Calculated properties

formula  space group  case  functional  remark  result  lab value
monoclinic Sr3V2AlO9  Cm, #8  -  PBE+U  -  max. atomic spin moment m_s 0.970 μB  -
GaAl3N4  Pm  -3% uniaxial strain along [100]  PBE+D3(BJ)  -  theoretical energy band gap 3.41 eV  Al0.75Ga0.25N (alloy, wurtzite, P63mc): band gap 5.25 eV (film, 300 K, deep-UV photoluminescence)
zinc-blende AlP  F-43m, #216  (111) biaxial strain, ε = -0.8%  GGA-PBE  -  lattice constant a 5.484 Å; density 2.334 g/cc; ⟨d_NN⟩ 2.372 Å; shortest Al–neighbor distance in the first coordination shell 2.372 Å; distance from aluminum to the furthest atom in its first coordination sphere 2.383 Å; ε_zz (z normal to the (111) plane) 0.418 %  unstrained AlP (F-43m): density 2.38 g/cm³ (298 K); unstrained AlP (cubic, F-43m): a = 5.46 Å
monoclinic ordered Si0.875Ge0.125  Cm, #8  -  rSCAN  doubtful: it includes the strain energy of another functional's geometry  ΔE_f 0.02 eV atom⁻¹  -
σ-Ta2Al  -  -  GGA-PBEsol  -  average volume per atom 16.7 Å^3/atom  -
trigonal TiNb2CN2  P3m1, #156  -1.2% strain applied along the [11-20] axis  GGA-PBEsol  -  DOS within ~0.2 eV of E_F 0.437 states/eV per atom; strain energy 1.519 meV atom⁻¹; uniaxial stress (tension positive) -3.901 GPa  -
MgGeN2  P3m1  +1.5% uniaxial strain along [0001]  GGA-PBEsol  -  average volume per atom 12.1 Å^3/atom  -
Ag2GaVTe4  I-4  -  PET-OMat-S (machine-learned potential)  -  G_H 10.87 GPa; Young's modulus E in the Hill approximation 29.97 GPa; elastic constant C11 50.68 GPa; elastic constant C12 36.97 GPa; elastic constant C13 36.29 GPa; elastic constant C33 49.95 GPa  -
trigonal W3MoS2Se6  P3m1, #156  (0001) biaxial strain, ε = +1.6%  PBE+D3(BJ)  -  average volume per atom 19.7 Å^3/atom  -
CuAlNCl  R3m  -  GGA-PBEsol  -  lattice constant a 3.388 Å; c-axis length 18.81 Å; density 3.728 g/cc; ⟨d_NN⟩ 2.013 Å  -
rock-salt SrO  -  -  r²SCAN+D3(BJ)  -  theoretical energy band gap 3.84 eV  band gap 5.7 eV
hexagonal AlBN2  P-6m2, #187  pressurized to 4 GPa  PBE+D3(BJ)  -  min. optical phonon freq. at Γ (imag. as negative) -182.3 cm⁻¹; average high-frequency dielectric constant 5.187  -
cubic SrSe  Fm-3m, #225  under +2.4% shear between [001] and [110]  LDA  -  ε(0) 11.3  unstrained SrSe (Fm-3m): static permittivity 8.5
monoclinic Bi2RuFeO6  C2/m, #12  pressurized to 4.5 GPa  GGA-PBEsol  -  net magnetization 0.39 μB per atom  -
tetragonal AgCuIn  I4mm, #107  -  MACE-MPA-0 (machine-learned potential)  -  bulk modulus K 81 GPa  -
WC-type TaAs  -  (0001) biaxial strain, ε = +1.5%  optB88-vdW  without LO-TO splitting  highest-frequency Γ mode without LO–TO splitting 238 cm⁻¹  unstrained TaAs (non-centrosymmetric body-centred tetragonal, I41md): highest zone-centre phonon 260.9 cm⁻¹ (single crystal, 300 K, polarized Raman scattering)